First-principles data

formula, symmetry, system, measured, method, remark, result
ordered Mg3As1.5P0.5, P42/nmc, -, -, r²SCAN+rVV10, -, energy of formation -0.76 eV/atom
rubidium thallium indium selenide (RbTlIn2Se4), I422, temperature: 300, -, r²SCAN+rVV10, -, lattice thermal conductivity along c at 300 K by the Boltzmann equation in r2SCAN 1.12 W/(m K)
Rb2NaSbSeS3, Cm, -, -, DD-r²SCANH with spin-orbit coupling, -, calculated band gap 4.02 eV
zinc sulfide (ZnS), P42/mnm, -, "ZnS (zinc blende, F-43m): band gap 3.68 eV (direct, bulk)", HSE06, -, calculated least direct gap 3.52 eV
Zr4VSi3, I4/mcm, -, -, r2SCAN, -, energy of formation -0.82 eV/atom
(310) PbSn2PoTe2 surface, Pnma, -, -, r²SCAN+rVV10, -, surface energy 0.33 J/m2
gadolinium bismuth iron oxide (GdBiFe2O6), P21/m, -, -, r2SCAN, -, volume 11.7 Å³/atom
zirconium tungsten oxide (Zr2W2O7), Fd-3m, temperature: 300, -, r²SCAN+U, without scattering by spins, lattice thermal conductivity in its best direction at 300 K by the Boltzmann equation in r2SCAN+U 5.32 W/(m K); mean lattice thermal conductivity with one isotope of each element at 300 K by the Boltzmann equation in r2SCAN+U 5.36 W/(m K); lattice thermal conductivity along a at 300 K by the Boltzmann equation in r2SCAN+U 5.32 W/(m K); lattice thermal conductivity along b at 300 K by the Boltzmann equation in r2SCAN+U 5.32 W/(m K); lattice thermal conductivity along c at 300 K by the Boltzmann equation in r2SCAN+U 5.32 W/(m K)
Y-Ru-Bi compound Y5Ru2Bi, I4/mcm, -, -, r²SCAN+rVV10, -, "spin polarisation of the current, negative for the minority spin 0.00 %; root-mean-square Fermi velocity 2.60 10⁵ m/s; lowest plasma frequency of any direction 2.32 eV; resistivity times mean free path 23.1 10⁻¹⁶ Ω m²; resistivity times mean free path, along the best axis 17.6 10⁻¹⁶ Ω m²; resistivity times mean free path, along the worst axis 27.3 10⁻¹⁶ Ω m²"
lead tin oxide (PbSn2O6), P321, (01-11) slab, -, r2SCAN, -, surface energy 1.27 J/m2
Mn-Os-Cu compound MnOs8Cu, P-3m1, -, -, r2SCAN, -, largest atomic moment 3.62 μB; magnetisation 0.00 T; size of the spin polarisation at Fermi level 0.00 %; lead of parallel spins over the best other order -248 meV per magnetic atom
vanadium cobalt silicide (VCoSi), P-62m, -, -, HSE06, -, calculated band gap 0.00 eV
(110) BiOF2 surface, P-1, -, -, r²SCAN+rVV10, -, surface energy 0.46 J/m2
ZrMo2O8, P-3m1, -, -, r²SCAN+rVV10, -, net moment 0.00 μB/atom
Hg-Sn compound Hg4Sn23, I-43m, (411) slab, -, r²SCAN+rVV10, may be polar, surface energy 0.70 J/m2
copper zinc hafnium telluride (Cu2ZnHfTe4), P-42m, "carriers: holes, per-atom: 0.1", -, r2SCAN, -, superconducting temperature with 0.1 holes per atom in r2SCAN 0.3 K; superconducting temperature by anisotropic theory with 0.1 holes per atom in r2SCAN 0.4 K; electron-phonon coupling λ with 0.1 holes per atom in r2SCAN 0.40; logarithmic mean energy of the phonons that couple with 0.1 holes per atom in r2SCAN 8.5 meV
yttrium bismuth gallium oxide (Y2BiGaO5), P-6m2, -, -, r2SCAN, -, width of the clear window above the lowest plasmon 0.07 eV; width of the hyperbolic range of photon energy 1.45 eV; chroma C* 24; lightness L* 60; redness a* -24; yellowness b* 1
C18H5, P2/m, carriers: holes, -, HSE06, or more, "hole mass in HSE06, in the heaviest direction 50 mₑ"
hafnium niobium carbide (HfNbC2), P63/mmc, -, -, r2SCAN, -, net moment 0.00 μB/atom
potassium lanthanum tin telluride (KLaSn3Te5), R3m, "temperature: 600, bands: hse06, carriers: electrons, doping: 19", -, phonons at Γ and the response to a field (r²SCAN+rVV10), -, "static permittivity, as AMSET was given it 43.9; polar phonon's effective energy 16 meV"
titanium molybdenum carbide (Ti2MoC3), P63/mmc, (20-21) slab, -, r2SCAN, -, surface energy 2.79 J/m2
Ti-Pt-Zn compound TiPt2Zn, Fm-3m, (110) slab, -, r2SCAN, -, surface energy 1.47 J/m2
tantalum arsenide (Ta9As), P4/nmm, -, -, r²SCAN+rVV10, -, energy of formation -0.12 eV/atom
Co-Ga compound Co2Ga3, P-3m1, -, -, r2SCAN, the magnetic order is undecided, largest atomic moment 0.71 μB; magnetisation 0.23 T; size of the spin polarisation at Fermi level 43 %; lead of parallel spins over the best other order 1 meV per magnetic atom
beryllium oxide (BeO), P63mc, -, "BeO (wurtzite, P63mc): band gap 10.6 eV", evGW0, -, calculated band gap 11.48 eV
foordite SnNb2O6, -, -, -, "r²SCAN with independent particles and HSE06's gap, at long wavelengths", -, long-wave birefringence by independent particles 0.222; long-wave refractive index by independent particles 2.45
magnesium vanadium sulfide (Mg3VS4), I4/mmm, temperature: 300, -, Boltzmann equation in r²SCAN+rVV10, -, "mean width of the phonons, as a share of their frequency, at 300 K by the Boltzmann equation in r2SCAN 1.00 %; share of the lattice thermal conductivity that is tunnelling between modes at 300 K by the Boltzmann equation in r2SCAN 2.00 %"
yttrium manganese hydride (YMn2H6), F-43m, -, -, r2SCAN, -, density 4.63 g/cm³; cohesive energy 3.11 eV/atom
LiPd3H4, Pbam, (021) surface, -, r2SCAN, -, surface energy 0.93 J/m2
platinum vanadium oxide (Pt2VO6), C2/m, -, -, r²SCAN+U, -, magnetisation 0.05 T; lead of parallel spins over the best other order -5 meV per magnetic atom
lead zirconium titanium oxide (Pb4Zr3TiO12), Cm, -, -, HSE06, with spin-orbit coupling, energy above competing phases 51 meV/atom
Zn4SeS3, Amm2, -, -, r2SCAN, -, bulk modulus 68 GPa